## Sr₃ONF (space group Imm2)
HSE06 results
calculated VBM–CBM gap: 2.50 eV

## Ga₄SnSb₂Se (space group I4̄2m)
r²SCAN+rVV10 results
calculated VBM–CBM gap: 0.35 eV

## ordered Mg₀.₂₅Zn₀.₇₅ (space group P6₃/mmc)
r²SCAN results
calculated VBM–CBM gap: 0.00 eV

## LiCaCd(BF₄)F₄ (space group I4̄m2)
HSE06 results
calculated VBM–CBM gap: 7.60 eV

## Sc4Hf3Zr2C6N2HF (space group R-3m)
r²SCAN results
calculated VBM–CBM gap: 0.00 eV

## WO₂(SO₄) (space group P2₁/c)
HSE06+D3 results
calculated VBM–CBM gap: 3.83 eV

## TaPd2 (space group I4/mmm)
LDA results
calculated VBM–CBM gap: 0.00 eV

## Ba₂LaTaO₆ (space group P2₁/c)
HSE06 results
calculated VBM–CBM gap: 5.12 eV

## Ga(OH)₂Cl (space group Cc)
r²SCAN results
calculated VBM–CBM gap: 3.87 eV

## calcium monotelluride (space group P6₃/mmc)
HSE06 results
calculated VBM–CBM gap: 2.77 eV
measured: CaTe (Fm-3m): optical gap 4.1 eV

## TiV₃W₆Hg₂ (space group P1̄)
r²SCAN results
calculated VBM–CBM gap: 0.00 eV

## CsHf₁₆Si₁₆Sb₉Te₇ (space group Cm)
r²SCAN+rVV10 results
calculated VBM–CBM gap: 0.00 eV

## BiAlO₃ (space group Pcca)
HSE06 results
calculated VBM–CBM gap: 3.54 eV

## PdGe64 (space group R-3m)
r²SCAN results
calculated VBM–CBM gap: 0.05 eV

## BeSiB₂N₄ (space group Pc)
HSE06 results
calculated VBM–CBM gap: 6.35 eV

## Sr₄Ti₃GeO₁₂ (space group P4/m)
DD-r²SCANH with spin-orbit coupling results
calculated VBM–CBM gap: 3.98 eV

## LiBeNbO₃ (space group P3m1)
HSE06 results
calculated VBM–CBM gap: 2.91 eV

## Cd₃Zn₇Al₄Se₁₅ (space group P1)
HSE06 results
calculated VBM–CBM gap: 2.64 eV

## Tm2BeO4 (space group Pnma)
HSE06 results
remark: 4f levels left out
calculated VBM–CBM gap: 5.81 eV

## Zn₁₂AuHf₁₁O₃₆ (space group P1)
HSE06 results
calculated VBM–CBM gap: 2.00 eV

## NaCaSn₃GeAs₄ (space group Pm)
r²SCAN+rVV10 results
calculated VBM–CBM gap: 0.00 eV

## Be₃TaN₃ (space group P6₃/mmc)
HSE06 results
calculated VBM–CBM gap: 0.00 eV

## CsSr₅N₁₀ (space group Cmme)
HSE06 results
calculated VBM–CBM gap: 0.00 eV

## TiFe₃Si₂ (space group P3̄m1)
r²SCAN results
calculated VBM–CBM gap: 0.67 eV

## MgHg2CdGe2Si2P8 (space group P-4)
r²SCAN results
calculated VBM–CBM gap: 1.38 eV

## V2Sb2O7 (space group P21/c)
r²SCAN+U results
calculated VBM–CBM gap: 2.39 eV

## NbSCl (space group P3̄m1)
HSE06+D3 results
calculated VBM–CBM gap: 0.72 eV

## Ba₂Bi₂O₅ (space group P3̄)
HSE06 results
calculated VBM–CBM gap: 4.01 eV

## CsNa₃LiCa₂Lu₉O₁₈ (space group Cm)
HSE06 results
calculated VBM–CBM gap: 5.72 eV

## Mg2HgS2Br2 (space group C2/m)
HSE06 results
calculated VBM–CBM gap: 3.19 eV

## Bi2Ti5Sn17O48 (space group P1)
r²SCANh results
calculated VBM–CBM gap: 2.07 eV

## Mo₂SbAs₃Te₄ (space group P3m1)
HSE06+D3 results
calculated VBM–CBM gap: 0.00 eV